Simulation summary

HSE12s run on KLaS2 (R-3m) finished: computed band gap = 3.5 eV; vs measured: KLaS2 (R-3m): band gap = 3.82 eV (doped, band edge in photoluminescence excitation)
HSEsol run on Mg4Pt2InAl (P-6m2), (11-20) surface, 4.5 Å film finished: computed band gap = 0.0 eV
HSE06 hybrid DFT run on TaIrCo (P6_3/mmc), (10-10) slab, t_film = 7.3 Å finished: computed band gap = 0.0 eV
HSE06 hybrid DFT run on SnGeSe2S (P2_1) finished: computed band gap = 1.7 eV
r2SCAN meta-GGA run on NiCu2Si (I-4m2) finished: computed band gap = 0.0 eV
r2SCAN meta-GGA run on Hg2Zn3S5 (Imm2), (100) slab, t_film = 5.9 Å finished: computed band gap = 2.0 eV
HISS+SOC run on RbZnP (P-6m2), (11-20) slab, t_film = 10.1 Å finished: computed band gap = 2.0 eV
optB88-vdW run on RuCoNiCu2Al5 (Amm2) finished: computed band gap = 0.0 eV
r2SCAN meta-GGA run on SbAs3Ag4Se8 (R-3m) finished: computed band gap = 0.0 eV
mBEEF run on Ti4CrN4 (I4/m) finished: computed band gap = 0.0 eV
r²SCAN+D3(BJ) run on HfNbWC3 (P3m1), (11-20) slab, t_film = 7.9 Å finished: computed band gap = 0.0 eV
DFT (PBEsol) run on Ta2WTiC4, thin film exposing the (100) face, around 9 Å in thickness finished: computed band gap = 0.0 eV
LAK run on Sr3Al2SnO9 (P-3m1) finished: computed band gap = 0.0 eV
MS1 run on ZnSiSb2 (I-42d), (110) surface, 10.7 Å film finished: computed band gap = 0.4 eV
r²SCAN0 run on PdPbF6 (R-3m) finished: computed band gap = 4.4 eV
DFT (PBEsol) run on BaSO4 (Pnma), (001) slab, t_film = 7.1 Å finished: computed band gap = 5.4 eV
BLYP run on MgCd2ZnS4 (R3m) finished: computed band gap = 1.5 eV
HSE06 hybrid DFT run on TiNb2Sn (F-43m), (110) slab, t_film = 9.3 Å finished: computed band gap = 0.0 eV
HSE06 hybrid DFT run on Cs2KNiF6 (Fm-3m), (110) slab, t_film = 12.5 Å (remark: doubtful) finished: computed band gap = 0.9 eV
rev-vdW-DF2 run on NbMoSe4 (Cm) finished: computed band gap = 0.0 eV
r²SCAN+rVV10 run on TiSi2C3 (P3m1), (11-20) slab, t_film = 4.7 Å finished: computed band gap = 0.0 eV
DFT (PBEsol) run on Ba2Y4Se3S3 (C2/m) finished: computed band gap = 0.0 eV
HSE06 hybrid DFT run on TlCrVI6 (P312), (11-20) slab, t_film = 14.2 Å finished: computed band gap = 1.1 eV
DFT (PBEsol) run on HgZnSSe (P222_1), (110) slab, t_film = 12.2 Å finished: computed band gap = 1.0 eV